Q: What does PBE give for BiScO3 in R3m?
A: The formation energy is -2.3 eV per atom.

Q: What does optB88-vdW give for NiV2S4 in C2/m, No. 12?
A: The density of states within about 0.2 eV of the Fermi level is 0.758 states/eV per atom.

Q: What does r²SCAN give for NiSc in Pm-3m, No. 221 (biaxial ε∥ = -1.5%, (001) plane)?
A: The calculated band gap is 0.0 eV.

Q: What does SevenNet-l3i5 (machine-learned potential) give for YScGaN3 in P3m1, No. 156 (biaxial ε∥ = -3.6%, (0001) plane)?
A: The energy relative to the unstrained cell is 38.53 meV/atom and the mean in-plane stress, positive in tension is -14.69 GPa.

Task: estimate the PBE result for CoIr2NiSi4 in Pm, No. 6 (-1.5% (001) biaxial strain, out-of-plane dimension fixed).
Answer: density of states within about 0.2 eV of the Fermi level 0.300 states/eV per atom, energy relative to the unstrained cell 9.176 meV/atom and mean in-plane stress, positive in tension -7.321 GPa

Q: What does r2SCAN+rVV10 give for HfZrN in Cmmm?
A: The density of states at the Fermi level is 0.415 states/eV per atom.

Q: What does HSE06 give for ScNbO4 in Pmn2_1, No. 31?
A: The calculated smallest direct gap is 3.902 eV.
Experimentally, ScNbO4 (monoclinic wolframite-type, P2/c) has a band gap of 4.8 eV (powder, UV-vis diffuse reflectance).

Q: What does LDA give for kagome FeGe?
A: The density of states within about 0.2 eV of the Fermi level is 0.765 states/eV per atom, the spin polarisation near the Fermi level is -55.79 % and the largest spin moment on one atom is 1.379 μB.
In experiments on FeGe (P6/mmm), the ordered moment is 1.6 μB (single crystal, for Fe, 4.2 K, single-crystal neutron diffraction).

Task: estimate the PBE result for Al5PAs2Sb2 in Cm, No. 8.
Answer: shear modulus (Hill average) 35.80 GPa and Young's modulus (Hill average) 89.88 GPa

Q: What does LDA give for Na4PNF2 in P3m1, No. 156 (at a pressure of 6 GPa)?
A: The volume is 13 Å³ per atom.

Q: What does PBE give for NaYAsBr in R3m, No. 160 (biaxial ε∥ = +2%, (0001) plane)?
A: The volume is 29 Å³ per atom.

Q: What does PBE give for PbGeZrTiO6 in Pmm2, No. 25 (lattice fixed to that of SnPbZrTiO6)?
A: The calculated smallest direct gap is 2.743 eV.

Q: What does PBE0 give for W3MoSe6Te2 in Pmm2?
A: The calculated band gap is 1.9 eV.

Task: estimate the LDA result for RuCo3Si4 in R3.
Answer: density of states within about 0.2 eV of the Fermi level 0.733 states/eV per atom and largest spin moment on one atom 0.000 μB

Task: estimate the PBEsol result for Ruddlesden-Popper Sr2TiO4 in I4/mmm, No. 139.
Answer: volume 13 Å³ per atom
When it is measured, the volume is 13.58 Å³/atom (diffraction).

Task: estimate the PBE result for InGaSb2 in P3m1, No. 156.
Answer: bulk modulus 40 GPa

Task: estimate the PBE+U result for Sr4Co3F14 in P-62m, No. 189.
Answer: magnetic moment 0.4 μB per atom

Task: estimate the HSE06 result for a two-dimensional (2D) nanosheet of FeI2.
Answer: largest spin moment on one atom 3.555 μB

Q: What does PBEsol give for HfTaC2 in P4/mmm, No. 123?
A: The lowest optical phonon at the zone centre (negative if imaginary) is 162.2 cm⁻¹.

Task: estimate the SevenNet-l3i5 (machine-learned potential) result for LaPO4 in Cmcm, No. 63.
Answer: lowest optical phonon at the zone centre (negative if imaginary) -592.4 cm⁻¹

Q: What does PBE+D3(BJ) give for BaSrF4 in P4/mmm (remark: doubtful)?
A: The hole mass (harmonic mean over directions) is 3.238 m_e.

Task: estimate the PBEsol result for InGaAsSb in Pmm2, No. 25 (biaxial ε∥ = -0.75%, (001) plane) (remark: without LO-TO splitting).
Answer: highest zone-center phonon 230 cm⁻¹

Q: What does rev-vdW-DF2 give for HfPtSe4 in C2/m, No. 12?
A: The density of states within about 0.2 eV of the Fermi level is 0.136 states/eV per atom.

Q: What does LDA give for CdAl2SnO6 in P-3m1, No. 164?
A: The lowest optical phonon at the zone centre (negative if imaginary) is 69.51 cm⁻¹.

Q: What does PBE give for HgSnAsBi in R3m (at 4 GPa)?
A: The volume is 32 Å³ per atom.

Q: What does PBE0 give for TaVO5 in Cmcm?
A: The calculated band gap is 3.0 eV.

Q: What does r²SCAN give for CrTiMoN3 in P3m1, No. 156?
A: The magnetic moment is 0.4 μB per atom.

Q: What does PBEsol give for Sn2PO4Cl in Ama2 (-0.8% biaxial strain in the (001) plane) (remark: doubtful)?
A: The electron effective mass is 0.39 electron masses.

Q: What does PBE give for Cs6OBr4 in R-3c, No. 167 (biaxial ε∥ = -1.6%, (0001) plane)?
A: The volume is 44 Å³ per atom.

Q: What does HSE06@PBE give for Al3P2As in Imm2, No. 44 (uniaxial strain ε = -1.5% along [001])?
A: The calculated smallest direct gap is 2.277 eV.

Task: estimate the LDA result for a sheet of BiSbS3.
Answer: electron affinity 5.3 eV

Task: estimate the PBE result for antiperovskite Mn3GaC (ISPIN = 1) (remark: doubtful: it includes the strain energy of another functional's geometry).
Answer: energy relative to the ferromagnetic start 168.5 meV per Mn atom